DFT results

wurtzite zinc(II) selenide by HSE06 hybrid DFT -> cell volume per atom 23.2 Å³/atom [experiment: volume 22.39 Å³/atom (diffraction)]
GaAl2P3 (space group No. 9), (1 3 -3) slab by r2SCAN meta-GGA -> surface energy γ 1.00 J/m²
PtZn4 (space group No. 8), (1 1 -1) slab by r2SCAN meta-GGA -> surface energy γ 1.14 J/m²
FeGa2Al (space group No. 113), temperature: 300 by Boltzmann equation in r2SCAN -> average κL (r2SCAN, 300 K) 6.12 W/(m·K), smallest eigenvalue of the κL tensor at 300 K (r2SCAN-BTE) 5.27 W/(m·K), κL anisotropy (max/min) at 300 K from the r²SCAN phonon BTE 1.24, mean ratio of phonon line width to phonon frequency at 300 K (DFT-BTE, r2SCAN) 1.10 %, fractional contribution of intermode tunnelling to κph at T = 300 K from the phonon Boltzmann equation in r2SCAN 3.97 %
CuNbMo2Se6 (space group No. 36) by HSE06 hybrid DFT -> computed E_gap 1.10 eV
YB (space group No. 166), start: r²SCAN by G₀W₀@r2SCAN -> G0W0 quasiparticle weight at the Fermi level (r2SCAN starting point) 0.66, Fermi-level band narrowing in r2SCAN-based single-shot GW 5 %, width of the occupied bands in r²SCAN-based single-shot GW 10.68 eV
ordered Ta1.5Nb1.5Sn (space group No. 38) by r2SCAN meta-GGA -> magnetic moment 0.00 μB per atom
La2HAsO2 (space group Cmcm) by r2SCAN+D4 with the gap of HSE06, with independent particles -> film k at 193 nm 1.29, refractive index n of the film at 193 nm 2.54
ScZrCN (space group R3m) by r2SCAN meta-GGA -> intrinsic resistivity at 300 K 44.5 μΩ cm
CaOs3B2 (space group No. 191) by r2SCAN meta-GGA -> modulus of rigidity 95 GPa, modulus of elasticity 254 GPa
NaGaGeO4 (space group No. 62), carriers: electrons by HSE06 hybrid DFT -> smallest principal electron effective mass (HSE06) 0.28 m_e, maximum eigenvalue of the electron effective mass tensor at the HSE06 level 0.39 m_e, m*_DOS,e (HSE06) 0.33 m_e, assured m*_DOS,e (HSE06) 0.33 m_e, n-type Fermi surface complexity factor Nv*K* from HSE06 1, assured HSE06 conduction-band complexity factor 1
TiTaReOs (space group R-3m), (12-38) surface by r2SCAN meta-GGA -> WF 4.03 eV
MgMoO4 (space group P-1) by r2SCAN meta-GGA -> ε∞ (r2SCAN) 2.55
LiBe3Al4B4 (space group No. 215), spin-orbit: if heavy by anisotropic Eliashberg theory in r2SCAN -> anisotropic Migdal–Eliashberg critical temperature Tc (r²SCAN, SOC-corrected where applicable) 0.0 K
ordered PtTe0.5Se0.5 (space group No. 160) by r2SCAN meta-GGA -> cell volume per atom 21.9 Å³/atom
NaLi2In3Se3S3 (space group No. 157) by HSE06 with spin-orbit coupling where it matters, at 300 K -> m*_DOS,e (HSE06) 1.62 m_e